Simulation summary

formula & space group & system & theory & remark & result & experiment \\
\hline
Sn₂GePb & P3m1, no. 156 & - & PBE+SOC & - & cell volume per atom 36 A^3/atom & - \\
trigonal Te & P3121 & +0.5% biaxial strain in the (0001) plane & DFT-PBE & without LO-TO splitting & ω_max(Γ) 131 1/cm & unstrained Te (crystalline tellurium, P3121): highest zone-centre phonon 142 cm⁻¹ (Raman scattering) \\
TaSi₇C₈ & R3m, no. 160 & - & DFT-PBE & - & electronic density of states near the Fermi level (within about 0.4 eV) 0.169 states/eV per atom & - \\
La₄YLuO₉ & Cm, no. 8 & ε_biax = +1% in the (100) plane & DFT-PBEsol & - & cell volume per atom 15 A^3/atom & - \\
MoSSe & - & freestanding sheet, under an in-plane biaxial strain of +1% & PBE0@PBE & - & electron affinity 3.6 eV & - \\
TiNbO₄ & Pmn2₁, no. 31 & ε_biax = -1.2% in the (100) plane & DFT-PBEsol & - & electronic density of states near the Fermi level (within about 0.4 eV) 0.449 states/eV per atom; elastic strain energy 4.289 meV per atom; average in-plane stress (σxx + σyy)/2 (tensile > 0) -4.792 GPa & - \\
cubic PbHfO₃ & Pm-3m, no. 221 & optimization started from an orthorhombic Pmmm cell & DFT-PBE & - & Hill-averaged shear modulus GH 86.05 GPa; Young's modulus (Voigt–Reuss–Hill average) 220.1 GPa; C11 324.5 GPa; C12 86.47 GPa; C44 69.11 GPa & - \\
ScV₆GaGe₅ & P-6m2, no. 187 & - & DFT-PBE & - & largest atomic spin magnetic moment 0.000 Bohr magnetons & - \\
ZrFeAs & Pnma, no. 62 & - & DFT-PBE & - & total magnetic moment per atom 0.0 μB/atom & - \\
Fe2PtPd3Ni2 & Pmm2 & +1.6% biaxial strain in the (001) plane & DFT-PBEsol & - & maximum distance from Pd to its first-shell neighbors 2.738 Å; strain perpendicular to the (001) plane -1.909 % & - \\
SiGe₉ & Imm2, no. 44 & - & GFN1-xTB (tight binding) & - & cell volume per atom 24 A^3/atom & - \\
Li₃Ti₂Ir₃B & R3m, no. 160 & - & DFT-PBEsol & - & calculated density 10.31 g/cc; mean distance to the closest neighbouring atom 2.156 Å; a-axis length 5.545 Å; lattice constant c 12.77 Å; mean first-shell distance ⟨R⟩ for the Ti site 2.732 Å & - \\
YScN₂ & P4/mmm, no. 123 & uniaxially strained by +2% along [110] & SevenNet-0 (machine-learned potential) & - & frequency of the lowest Γ-point optical mode (negative values denote imaginary frequencies) 115.0 1/cm & - \\
CdSnO₂ & P4mm, no. 99 & under 0.5 GPa & r2SCAN+D3(BJ) & without LO-TO splitting & ω_max(Γ) 502 1/cm & - \\
MnFe₂ & Fmmm, no. 69 & - & DFT-PBE & - & maximum distance from Fe to its first-shell neighbors 2.463 Å & - \\
Al₂BN₃ & P6₃mc, no. 186 & under 4 GPa & DFT-PBEsol & - & effective mass of electrons 0.50 mₑ & - \\